According to PET-MAD-S 1.6 (machine-learned potential), YHfGe in I4/mmm has a lowest optical phonon at the zone centre (negative if imaginary) of 90.52 cm⁻¹.
At the r2SCAN level, Ga7N3As3Sb in Imm2 shows a longest distance from As to its first shell of neighbours of 2.393 Å.
According to HSE06, ZrNbC₂ in P3̄m1 has a volume of 11.9 Å³ per atom.
At the GFN1-xTB (tight binding) level, NbMo₃Se₇Te in P3m1 shows a density of states within about 0.4 eV of the Fermi level of 0.390 states/eV per atom.
At the PBEsol+DMFT level, TiVPtS₆ in Cm shows a computed band gap of 0.00 eV.
In the lab, unstrained Au (Fm-3m) shows a band gap of 0 eV (a metal, no gap). According to MS1, gold in Fm3̄m (-1.2% uniaxial deformation along [110]) has a computed band gap of 0.00 eV.
According to PBEsol, NbGa in Pnma has an elastic Debye temperature of 439.1 K.
At the EAM (force field) level, Co2NiCuAl4 in Pmm2 shows a lowest optical phonon at the zone centre (negative if imaginary) of -43.19 cm⁻¹.
As measured, Ba2BiTaO6 (R-3) has a band gap of 3.2 eV (film, 40 nm, optical absorption). At the HSE06 level, Ba₂BiTaO₆ in C2/m (+1% uniaxial deformation along [100]) shows a computed smallest direct gap of 3.560 eV.
At the PBEsol level, LiRhSe2 in P-3m1 shows a bulk modulus of 63 GPa.
According to PBEsol, ordered Hg₀.₂₅Mg₀.₇₅S₀.₂₅Te₀.₇₅ in R3m has a hole mass (harmonic mean over directions) of 0.177 m_e.
At the PBEsol level, B₂Al₄N₃As₃ in Cm shows a density of states within about 0.4 eV of the Fermi level of 0.244 states/eV per atom.